DFT results

We ran PBEsol+D3(BJ) on Be4ZnCdSe6 [P1] and found that its computed band gap is 2.43 eV.
When Zn5STe4 [Imm2] is calculated with DFT (PBEsol), the cell volume per atom is 26.0 A^3/atom.
When CuO [P42/mmc] (-2.4% uniaxial strain along [100], other dimensions held) is calculated with PET-MAD-S 1.6 (machine-learned potential) (remark: without LO-TO splitting), the highest Γ-point phonon frequency is 557 cm-1. Experiment gives unstrained CuO (monoclinic (tenorite), C2/c) a highest zone-centre phonon of 625 cm⁻¹ (powder, 300 K, Raman spectroscopy).
We ran HISS on BaCa2ZnO4 [Cmmm] and found that its computed band gap is 4.30 eV.
When VRuPtAu [Pmmm] is calculated with DFT (r2SCAN) (remark: doubtful), the cell volume per atom is 14.9 A^3/atom.
When L10 IrMn [P4/mmm] (+2.25% uniaxial strain parallel to [001]) is calculated with DFT (r2SCAN), the length of lattice vector a is 2.742 Å, the unit cell dimension c is 3.663 Å, the theoretical density is 14.90 g/cm3, the average nearest-neighbor distance is 2.667 Å, the distance from manganese to the closest atom in its first coordination shell is 2.667 Å and the distance from manganese to the furthest atom in its first coordination sphere is 2.742 Å. Measurements on unstrained IrMn (P4/mmm) find a = 2.726, c = 3.643 Å (diffraction).
We ran SCAN+rVV10 on BaHfS3 [R-3c] and found that its ΔE_f is -2.18 eV/atom.
We ran hybrid DFT (HSE06) on CaWS4 [I41/a] and found that its ΔE_f is -0.94 eV/atom.
When Al8P4As3Sb [P3m1] is calculated with PET-MAD-S 1.6+D3(BJ) (machine-learned potential), the Hill shear modulus is 40.38 GPa, the polycrystalline Young's modulus (Hill) is 102.4 GPa, the C11 is 130.3 GPa, the C12 is 51.19 GPa, the C13 is 35.23 GPa and the C33 is 159.1 GPa.
We ran PET-OMAD-S (machine-learned potential) on OsGa2 [I4/mmm] and found that its cell volume per atom is 14.0 A^3/atom.
When HfSe3 [P21/m] is calculated with HSE06+D3(BJ), the computed lowest direct bandgap is 1.016 eV.
We ran BEEF-vdW on MgCeCo2P2 [P-3m1] and found that its lowest zone-center optical phonon frequency (negative if imaginary) is 110.8 cm-1.
We ran optPBE-vdW on CaPtMnSi2 [I-4m2] and found that its D(E) averaged from about 0.2 eV below to about 0.2 eV above E_F is 0.781 states/eV per atom, its degree of spin polarisation around E_F is -45.15 % and its largest local magnetic moment (spin contribution) is 1.781 μB.
When K2Rb2SeSO6 [P3m1] is calculated with HSE06+BSE, the binding energy E_b of the lowest-energy direct exciton is 2.008 eV, the lowest optically allowed excitonic transition energy is 4.101 eV and the 589 nm refractive index with excitonic contributions included is 1.727.
When velikite (Cu2HgSnS4) (ε = +2% along [110], all other strain components zero) is calculated with DFT (PBEsol) (remark: without LO-TO splitting), the highest Γ-point phonon frequency is 328 cm-1.
When KRbTl2O2 [Cm] is calculated with DFT (PBEsol) (remark: without LO-TO splitting), the highest Γ-point phonon frequency is 357 cm-1.
We ran r2SCAN+D3(BJ) on TaVWRu [P4mm] (-3% uniaxial strain parallel to [110]) and found that its cell volume per atom is 14.8 A^3/atom.
When TaCu [P4/nmm] is calculated with DFT (r2SCAN) (remark: without LO-TO splitting), the highest Γ-point phonon frequency is 204 cm-1.
We ran DFT (r2SCAN) on Sr3Se2Te [P-3m1] and found that its cell volume per atom is 33.1 A^3/atom.
We ran DFT (r2SCAN) on InGa3AsSb3 [Pm] and found that its mean separation ⟨d⟩ between gallium and its 4 closest neighbors is 2.631 Å.
When GaAlAsSb [Pmc21] (+0.5% biaxial strain in the (100) plane) is calculated with DFT (r2SCAN) (remark: without LO-TO splitting), the highest Γ-point phonon frequency is 348 cm-1.
We ran SOGGA on Ruddlesden-Popper Ba2ZrO4 [I4/mmm] (at 9 GPa) (remark: without LO-TO splitting) and found that its highest Γ-point phonon frequency is 608 cm-1.
We ran PET-MAD-S 1.6 (machine-learned potential) on Ga3PN2 [Cmc21] (remark: without LO-TO splitting) and found that its highest Γ-point phonon frequency is 613 cm-1.
We ran DFT (r2SCAN) on Hg5SSeTe3 [R3m] and found that its length of lattice vector a is 4.507 Å, its unit cell dimension c is 55.19 Å, its theoretical density is 7.680 g/cm3 and its average nearest-neighbor distance is 2.710 Å.
We ran MACE-MPA-0 (machine-learned potential) on Hg4ZnS4Se [R3m] and found that its cell volume per atom is 26.4 A^3/atom.
We ran vdW-DF3-opt1 on wurtzite ZnTe [P63mc] (+2.4% biaxial strain in the (10-10) plane, other dimensions held) and found that its computed lowest direct bandgap is 0.876 eV. In experiments on ZnTe (P63mc), the band gap is 2.3 eV (nanostructure, micro-photoluminescence of single nanowires at room temperature).
We ran vdW-DF3-opt2 on Ti2Pt2InSb [I-42d] (remark: doubtful) and found that its electron effective mass m* is 0.70 m_e.
We ran DFT (LDA) on ordered Si2.5Ge1.5C [R3m] (pressure: 6 GPa) and found that its D(E) averaged from about 0.2 eV below to about 0.2 eV above E_F is 0.170 states/eV per atom.
We ran SevenNet-l3i5 (machine-learned potential) on CdHfN2 [R-3m] (on the lattice of MgHfN2) and found that its lowest zone-center optical phonon frequency (negative if imaginary) is 98.99 cm-1.
We ran DFT (PBEsol) on ZrVSn [P4/nmm] (in the ZrTiSn lattice) and found that its bulk resistivity at room temperature is 67.1 micro-ohm cm.
We ran SCAN+rVV10 on B3As2Sb [P3m1] and found that its computed band gap is 0.83 eV.
When VPd2Cu [P4/mmm] is calculated with DFT (r2SCAN), the C13 is 154.6 GPa, the C33 is 250.7 GPa, the C44 is 102.9 GPa, the VRH Poisson's ratio is 0.329, the v_L (polycrystal) is 5.381 km s⁻¹ and the isotropic aggregate V_S is 2.715 km s⁻¹.